[LDA] HfNbV2O8 (P2/m, #10), +1.5% biaxial strain in the (001) plane: density of states N(E) averaged over approximately E_F ± 0.4 eV = 0.559 states/eV per atom, spin polarization around the Fermi energy = 83.48 %, largest atomic spin magnetic moment = 1.308 μB, strain-induced change in total energy = 3.627 meV atom⁻¹, mean in-plane stress (negative in compression) = 3.981 GPa
[optB88-vdW] MoReS2Se2 (P-6m2), +1% uniaxial strain along [1-100]: calculated bandgap = 0.0 eV
[r2SCAN] Si2CGe (P3m1, #156), -3.6% uniaxial strain along [0001]: unit cell dimension a = 3.476 Å, c-axis lattice parameter = 5.685 Å, ρ_calc = 3.930 g/cm^3, average distance from each atom to its closest neighbor = 2.018 Å, shortest C nearest-neighbour distance = 1.881 Å, d_max from C to its first coordination shell = 2.067 Å
[PBEsol] RuCo (R-3m, #166) (remark: not the ground state): net magnetization = 0.4 μB/atom
[MACE-MPA-0 (machine-learned potential)] fcc Ir (Fm-3m), at 3 GPa: mean atomic volume = 14 Å³ per atom [expt.: Ir (Fm-3m) at ambient pressure: volume 14.15 Å³/atom (diffraction)]
[PBE] MnFe2Co9 (P4/mmm, #123): density of states N(E) averaged over approximately E_F ± 0.4 eV = 1.301 states/eV per atom, spin polarization around the Fermi energy = -30.51 %, largest atomic spin magnetic moment = 2.607 μB
[LDA] SnGeSi2O8 (Pm, #6), +2% biaxial strain in the (010) plane, other dimensions held: strain-induced change in total energy = 11.50 meV atom⁻¹, mean in-plane stress (negative in compression) = 9.665 GPa
[HSE06] Pb2Zn2SeTe3 (R3m): calculated smallest direct gap = 1.693 eV
[rev-vdW-DF2] Pb4S2SeTe (Pm, #6): ρ_calc = 7.580 g/cm^3, average distance from each atom to its closest neighbor = 2.905 Å, unit cell dimension a = 4.400 Å, b = 4.351 Å, c-axis lattice parameter = 12.58 Å, conventional unit cell angle β = 90.49 degrees
[BLYP] ZnO (F-43m): CBM effective mass = 0.13 m0 [expt.: ZnO (hexagonal (C6v), P63mc): electron mass 0.28 m_e (single crystal)]
[PBE] SnSiC2 (P63mc), -0.5% uniaxial strain along [0001]: calculated smallest direct gap = 2.140 eV
[r2SCAN] Zr3Ti2N5 (C2/m, #12), +2.25% shear strain between [001] and [010]: average distance from each atom to its closest neighbor = 2.167 Å, shortest N nearest-neighbour distance = 2.129 Å, d_max from N to its first coordination shell = 2.354 Å
[r2SCAN] TaNb4N5 (P-6m2, #187), +2.4% biaxial strain in the (11-20) plane, other dimensions held: average distance from each atom to its closest neighbor = 2.257 Å, shortest Ta nearest-neighbour distance = 2.252 Å, d_max from Ta to its first coordination shell = 2.277 Å
[PBE] BaCaHf2O6 (P4/mmm, #123): mean atomic volume = 14 Å³ per atom
[PBE] B1 niobium(IV) carbide: bulk modulus K = 302 GPa [expt.: bulk modulus 311 GPa (NaCl type)]
[rigid-ion Morse (force field)] CoNiO2 (R-3m, #166), -1.2% biaxial strain in the (0001) plane: mean atomic volume = 9 Å³ per atom